Computed values

RbKLiAs [P21/m] / r²SCAN (remark: doubtful) / hole mass (harmonic mean over directions) 4.233 m_e
L12 FePd3, (110)-plane biaxial strain: +4.5%, cell clamped out of plane / LDA / magnetic moment 1.06 μB per atom; vs expt.: unstrained FePd3 (Pm-3m): saturation moment per atom = 1.09 μB (experimental moment per formula unit)
GaAl5P5As [Cm], (001) biaxial strain, ε = +1% / r²SCAN / longest distance from As to its first shell of neighbours 2.449 Å / strain normal to the (001) plane -0.541 %
cubic Cs2NaFeCl6 / r²SCAN / volume 27.8 Å³ per atom; vs expt.: volume = 27.64 Å³/atom (300 K, diffraction)
CsRbZn2P2 [P-3m1] / HSE06 / calculated smallest direct gap 1.419 eV
VPd5 [Cmmm] / PBEsol+DMFT / largest lasting moment of a d shell in the paramagnet 1.117 μB / largest instantaneous moment of a d shell 2.171 μB / mass enhancement of the quasiparticles 1.691
InAlP2 [P-4m2], at 1 GPa / r²SCAN (remark: without LO-TO splitting) / highest zone-center phonon 436 cm⁻¹
TaAuAl [I4mm] / PET-OMAD-S (machine-learned potential) (remark: without LO-TO splitting) / highest zone-center phonon 306 cm⁻¹
Cu2NiPbO4 [P2/m] / r²SCAN (remark: not the ground state; doubtful: the gap is so narrow that the bands may be crossed or inverted) / calculated band gap 0.02 eV
Cs2ZrBr5I [I4mm], +0.8% biaxial strain in the (100) plane / r²SCAN (remark: without LO-TO splitting) / highest zone-center phonon 225 cm⁻¹
Al3PAsSb [Cm] / r²SCAN / transverse speed of sound in a polycrystal 3.448 km/s / elastic Debye temperature 395.3 K
hexagonal HgO / HSE06+D3 / volume 17.2 Å³ per atom; vs expt.: HgO (Imm2): volume = 16.13 Å³/atom (diffraction)
TiNiIrSn [I-4m2] / HISS / magnetic moment 0.25 μB per atom
Ti4WRu [P4/mmm] / rev-vdW-DF2 / calculated band gap 0.00 eV
Ba3MgO [Pm-3m] / r²SCAN / density of states within about 0.4 eV of the Fermi level 0.870 states/eV per atom
W2NbIr [Ama2] / HSE06 / calculated band gap 0.00 eV
Li2PbI4 [C2/m] / AM05 / calculated smallest direct gap 2.810 eV
TiNbAu [P4/nmm] / r2SCAN+rVV10 / volume 17.0 Å³ per atom
SnGe3S2Se2 [R3m], -0.5% biaxial strain in the (0001) plane / GGA-PBEsol / strain normal to the (0001) plane 0.569 %
MgZr3C [Pm-3m] / HSE06 (remark: doubtful: it includes the strain energy of another functional's geometry) / formation energy -0.43 eV per atom
Al4NP2As [Cm] / r²SCAN (remark: doubtful) / electron effective mass 0.20 electron masses
NaBaAgSnTeS3 [P1] / HISS / calculated band gap 2.63 eV
Ti4SiC3 [Pm-3m] / HSE06 / bulk modulus 212 GPa
ZnPSe [Pmn21], in the CoPSe lattice / HSE06 / density of states within about 0.2 eV of the Fermi level 0.288 states/eV per atom
PdPtSn2S8 [P-1], (100) biaxial strain, ε = +1.2% / r2SCAN+D3(BJ) (remark: without LO-TO splitting) / highest zone-center phonon 340 cm⁻¹
Y3InO [Pm-3m] / r²SCAN / density of states within about 0.2 eV of the Fermi level 0.588 states/eV per atom / Drude plasma energy (mean over directions) 3.844 eV / resistivity times mean free path, ρλ (mean over directions) 15.57 10⁻¹⁶ Ω m²
MgB2SeS3 [Cm], (100) biaxial strain, ε = +2.25% / PET-OMat-S+D3(BJ) (machine-learned potential) / lowest optical phonon at the zone centre (negative if imaginary) 86.70 cm⁻¹
Ag2CoSn [P63/mmc] / r²SCAN (remark: doubtful; without LO-TO splitting) / highest zone-center phonon 200 cm⁻¹
CsO [Cmce], under uniaxial strain of +0.75% in the [010] direction / HSE06 / calculated band gap 3.27 eV
MnGa2Se4 [I-42m] / PBEsol+DMFT / largest lasting moment of a d shell in the paramagnet 4.743 μB / largest instantaneous moment of a d shell 4.771 μB
YSc2InN4 [Pmm2], -2% biaxial strain in the (010) plane / vdW-DF-cx / calculated smallest direct gap 0.686 eV
ScAuZnIn [F-43m] / PET-OMAD-S (machine-learned potential) / bulk modulus 93 GPa